Ni2GdP2 (I4/mmm) by PBEsol → density of states within about 0.2 eV of the Fermi level 0.339 states/eV per atom, spin polarisation near the Fermi level -2.49 %, largest spin moment on one atom 6.750 μB
ReCoIn (I4mm) by PBEsol → density of states within about 0.2 eV of the Fermi level 0.983 states/eV per atom, mean Fermi velocity 2.357 10⁵ m/s, spin polarisation near the Fermi level -29.80 %, shear modulus (Hill average) 70.35 GPa, Young's modulus (Hill average) 188.7 GPa, elastic constant C11 313.1 GPa
In5Ni2Zr (I4/mmm), +1.5% biaxial strain in the (001) plane by r²SCAN → density of states within about 0.2 eV of the Fermi level 0.367 states/eV per atom, energy relative to the unstrained cell 4.003 meV/atom, mean in-plane stress, positive in tension 2.215 GPa
Cu3Au-type Cu3Pd by WC (remark: doubtful: the k-mesh, or the interpolation on it, may be too coarse) → density of states within about 0.2 eV of the Fermi level 0.374 states/eV per atom, mean Fermi velocity 7.006 10⁵ m/s
PdPt2Se6 (P-31m), +0.75% shear strain between [11-20] and [1-100] by HSE06+D3(BJ) → density of states within about 0.2 eV of the Fermi level 0.174 states/eV per atom, energy relative to the unstrained cell 0.246 meV/atom, shear stress 0.547 GPa
V2CO (P6_3/mmc), +2.4% shear strain between [0001] and [1-100] by WC → density of states within about 0.2 eV of the Fermi level 0.610 states/eV per atom
Cu5Hg (P-62m) by BLYP → density of states within about 0.2 eV of the Fermi level 0.288 states/eV per atom, shear modulus (Hill average) 32.40 GPa, Young's modulus (Hill average) 89.72 GPa, elastic constant C11 168.5 GPa, elastic constant C12 116.7 GPa, elastic constant C13 96.70 GPa
NiRh4Hf3 (P4/mmm) by revTPSS (remark: doubtful: the average over energy may be far from the value at the Fermi level itself, and can even change the other way) → density of states within about 0.2 eV of the Fermi level 0.410 states/eV per atom
Al4Au3La2Ge (P-4m2), -1% uniaxial strain along [100] by r2SCAN+SOC → density of states within about 0.2 eV of the Fermi level 0.356 states/eV per atom, energy relative to the unstrained cell 0.746 meV/atom, uniaxial stress, positive in tension -1.131 GPa
Sc2InS (R-3m), +3% uniaxial strain along [1-100] by AM05 → density of states within about 0.2 eV of the Fermi level 0.501 states/eV per atom, mean Fermi velocity 3.936 10⁵ m/s, energy relative to the unstrained cell 5.284 meV/atom, uniaxial stress, positive in tension 2.744 GPa
AuRh3 (Cmmm), on the lattice of Pt3Au by LAK → density of states within about 0.2 eV of the Fermi level 1.737 states/eV per atom, mean Fermi velocity 3.012 10⁵ m/s
Mo3V (Fm-3m), at 5 GPa by LDA → density of states within about 0.2 eV of the Fermi level 0.522 states/eV per atom, mean Fermi velocity 6.593 10⁵ m/s
AlB2-type CrB2 (P6/mmm), +2% biaxial strain in the (0001) plane by PBEsol → density of states within about 0.2 eV of the Fermi level 0.842 states/eV per atom, mean Fermi velocity 2.805 10⁵ m/s, spin polarisation near the Fermi level 37.23 %, largest spin moment on one atom 0.276 μB, energy relative to the unstrained cell 6.040 meV/atom, mean in-plane stress, positive in tension 8.462 GPa; vs expt.: CrB2 (P6/mmm): ordered moment 0.5 μB (for Cr, in a cycloidal order, by neutron scattering, on a very thin sample)
CoTa7 (I4/mmm) by PBEsol+SOC → density of states within about 0.2 eV of the Fermi level 0.853 states/eV per atom, largest spin moment on one atom 0.629 μB, largest orbital moment on one atom, in size 0.059 μB
FeMn3Hf2 (R-3m), +1.5% biaxial strain in the (10-10) plane by PBEsol (remark: doubtful: the average over energy may be far from the value at the Fermi level itself, and can even change the other way) → density of states within about 0.2 eV of the Fermi level 0.948 states/eV per atom
Ni5Zn (Cmmm), -3% uniaxial strain along [100] by r²SCAN → density of states within about 0.2 eV of the Fermi level 0.929 states/eV per atom, spin polarisation near the Fermi level -60.61 %, largest spin moment on one atom 0.553 μB
Ga2Au2CaSr (P-3m1), -3% uniaxial strain along [0001], other dimensions held by LDA (remark: doubtful: the k-mesh, or the interpolation on it, may be too coarse) → density of states within about 0.2 eV of the Fermi level 0.563 states/eV per atom
CoPtAgCu (Pmm2), on the lattice of CoNiAgCu by HSE12s → density of states within about 0.2 eV of the Fermi level 0.320 states/eV per atom, spin polarisation near the Fermi level -29.05 %, largest spin moment on one atom 2.720 μB
W5Ti4 (P-3m1) by MS-B86bl → density of states within about 0.2 eV of the Fermi level 1.297 states/eV per atom
Fe3Ge (Pm-3m) by MVS → density of states within about 0.2 eV of the Fermi level 0.380 states/eV per atom, mean Fermi velocity 5.388 10⁵ m/s, spin polarisation near the Fermi level -1.70 %, largest spin moment on one atom 2.698 μB; vs expt.: ordered moment 2.2 μB (for Fe, by magnetisation measurements)
rock-salt InP, +2.4% uniaxial strain along [110] by PBEsol → density of states within about 0.2 eV of the Fermi level 0.531 states/eV per atom, mean Fermi velocity 7.391 10⁵ m/s, uniaxial stress, positive in tension 2.033 GPa
Pb2Se3 (R-3c), -1% biaxial strain in the (0001) plane by LDA → density of states within about 0.2 eV of the Fermi level 0.869 states/eV per atom
Si5C3 (P-4m2) by optB88-vdW (remark: doubtful: the k-mesh, or the interpolation on it, may be too coarse) → density of states within about 0.2 eV of the Fermi level 0.227 states/eV per atom
Re3TaTi (Fmm2), at 10 GPa by r²SCAN → density of states within about 0.2 eV of the Fermi level 0.546 states/eV per atom